DFT results

## MgGeO3 (space group #12), constrained to the MgSiO3 lattice
MACE-MPA-0 (machine-learned potential) results
K0: 168 GPa
experiment: unstrained MgGeO3 (ilmenite, R-3): bulk modulus = 195 GPa

## In3Al3P3Sb2As (space group #39)
PET-MAD-S 1.6 (machine-learned potential) results
K0: 59 GPa

## WSiC2 (space group #156)
PBEsol results
K0: 234 GPa

## Al3PAs2 (space group #119), constrained to the Ga3PAs2 lattice
GFN1-xTB (tight binding) results
K0: 41 GPa

## Hg4SSe2Te (space group #156)
PET-OMAD-S (machine-learned potential) results
K0: 48 GPa

## simple cubic Ge (space group #221)
PET-MAD-S 1.6 (machine-learned potential) results
K0: 71 GPa
experiment: Ge (diamond cubic, Fd-3m): bulk modulus = 77 GPa

## MgCuO2 (space group #8)
SevenNet-l3i5 (machine-learned potential) results
K0: 103 GPa

## CsCl-type InRh (space group #221)
PBEsol results
K0: 175 GPa

## Zr3Sn3N8 (space group R3)
PET-OMat-S (machine-learned potential) results
K0: 118 GPa

## Ta5Cr5N12 (space group #150)
MACE-MPA-0 (machine-learned potential) results
K0: 173 GPa

## Co3Pt3Cu2 (space group #160)
EAM (force field) results
K0: 183 GPa

## Ga4TeSe3 (space group P3m1)
SevenNet-0+D3(BJ) (machine-learned potential) results
K0: 29 GPa

## In3P2As (space group #44)
LDA results
K0: 67 GPa

## MoCo2Al (space group P4/mmm)
SevenNet-l3i5 (machine-learned potential) results
remark: doubtful: the cell is unstable against strain in DFT
K0: 235 GPa

## ZnScAlO4 (space group Imma)
r2SCAN results
K0: 181 GPa

## SrSn2 (space group P4332)
PET-MAD-S 1.6 (machine-learned potential) results
K0: 38 GPa

## Zn2In2O5 (space group #194)
PBE results
K0: 133 GPa

## BaTaO3 (space group #221)
PBEsol results
K0: 196 GPa

## InAlPSb (space group #156), constrained to the InAlAsSb lattice
PBE+D3(BJ) results
K0: 45 GPa

## Pb4S2SeTe (space group #65)
PBE results
K0: 47 GPa

## α-WSi2
PBEsol results
K0: 233 GPa
experiment: bulk modulus = 222 GPa

## VO (space group Pm-3m)
PBEsol results
K0: 284 GPa

## ordered Zn0.5Hg0.5S (space group #115)
PBE results
K0: 59 GPa

## HfSiC2 (space group P-4m2)
SevenNet-l3i5 (machine-learned potential) results
remark: doubtful: it relaxed to a cell whose proportions differ from the given one's by over 8%
K0: 146 GPa

## Pt2PdNiSi4 (space group #6)
MACE-MPA-0 (machine-learned potential) results
K0: 171 GPa

## ordered Cd0.25Zn0.75O (space group #38)
PBE results
K0: 109 GPa

## Ba2CrReO6 (space group Fm-3m)
MACE-MPA-0 (machine-learned potential) results
K0: 116 GPa

## Cs2LiGaCl6 (space group #123)
PET-OMat-S (machine-learned potential) results
K0: 18 GPa

## CdMn2GeO6 (space group #164)
PET-OMat-S (machine-learned potential) results
remark: doubtful: it relaxed to a cell whose proportions differ from the given one's by over 8%
K0: 137 GPa

## cubic diamond (C)
PBEsol results
K0: 449 GPa
experiment: bulk modulus = 443 GPa (diamond)

## NbZrSi2O8 (space group #119)
SevenNet-0 (machine-learned potential) results
K0: 188 GPa

## half-Heusler DyPtBi
PET-OMat-S (machine-learned potential) results
K0: 86 GPa